Task: estimate the DFT (r2SCAN) result for orthorhombic PdAuSn8 in C222.
Answer: volume 24.8 Å³ per atom

Task: estimate the DFT (r2SCAN) result for orthorhombic Sr2Mn2O5 in Pbam ((010) in-plane biaxial strain of -1.5%) (remark: not the ground state).
Answer: volume 12.5 Å³ per atom
When unstrained Sr2Mn2O5 (Pbam) is measured, the volume is 12.58 Å³/atom (diffraction).

Q: What does DFT (r2SCAN) give for PtHgIn in P3m1 (-1.2% biaxial strain in the (0001) plane)?
A: The volume is 22.0 Å³ per atom.

Q: What does PET-OMat-S (machine-learned potential) give for rhombohedral TaNb3N4 in R-3m (pressurized to 1.5 GPa)?
A: The volume is 11.0 Å³ per atom.